Computed values

Q: What does r²SCAN+rVV10 give for Sn2NiTe3 (space group P-3m1)?
A: The E_f is -0.15 eV/atom.

Q: What does r²SCAN give for BiMn6Ba4SbAs6 (space group Immm)?
A: The crystal density is 5.94 g/cc, the signed distance to the hull of all other phases (positive above) is 26 meV atom⁻¹, the atomization energy per atom is 3.70 eV/atom and the N(EF) is 0.04 per eV per atom.

Task: estimate the r²SCAN result for AlZnAgO3 (space group P3).
Answer: E_f -1.97 eV/atom

Q: What does PBEsol give for VMn3Al2C2 (space group P63/mmc)?
A: The volume is 10.7 Å³/atom.

Task: estimate the a Pourbaix diagram (r²SCAN, with tabulated energies of ions and oxides) result for Be5CaP4 (space group P2/m) (pH: 7).
Answer: Gibbs free energy relative to the stable Pourbaix phases at 1.23 V and pH 7 6.75 eV/atom, dissolved plus gaseous atom fraction on an O- and H-free basis (pH = 7, E = 1.23 V) 25 % and V(O-containing solid products)/V(parent) at pH 7, E = 1.23 V 2.3

Q: What does r²SCAN give for CaMnTiN3 (space group Pnma)?
A: The calculated band gap Eg is 1.00 eV.

Q: What does r²SCAN+rVV10 give for In3AsS6 (space group R-3m)?
A: The crystal density is 4.43 g/cc, the signed distance to the hull of all other phases (positive above) is 209 meV atom⁻¹, the atomization energy per atom is 3.36 eV/atom and the N(EF) is 0.37 per eV per atom.

Task: estimate the r²SCAN+U result for Cu3BiFr2F11 (space group Cm).
Answer: spin-spiral energy gain over the lowest collinear state 1.4 meV per magnetic atom and departure from collinearity between the closest mutually rotated neighbouring moments in the spiral 73 deg

Task: estimate the PET-MAD, in a cluster expansion on structures that the potential relaxed and DFT didn't result for Y3ScO6 (space group R-3) (pair: Sc Y) (remark: or higher).
Answer: onset temperature of the fully disordered phase (ML-potential cluster expansion) 4000 K

Task: estimate the r²SCAN result for W4RbO12 (space group Im-3m).
Answer: net magnetic moment μ 0.00 μB/atom

Q: What does r²SCAN give for the (101) surface of La3MnN5 (space group I4/mcm)?
A: The γ_surf is 0.96 J/m^2.

Task: estimate the r²SCAN+rVV10 result for Nb2BiO7 (space group Pc).
Answer: net magnetic moment μ 0.00 μB/atom

Task: estimate the the RPA on the volume (on r²SCAN's orbitals) result for ZnCO3·5H2O (space group P-1).
Answer: V0 (RPA) 7.92 Å³/atom

Task: estimate the r²SCAN result for Ti2TaVN6 (space group R3).
Answer: volume 10.6 Å³/atom

Task: estimate the r²SCAN result for GaFeCu2S4 (space group P222_1).
Answer: volume 18.3 Å³/atom

Task: estimate the r²SCAN result for Fe3MnY2La2O12 (space group P2_1/c).
Answer: volume 11.7 Å³/atom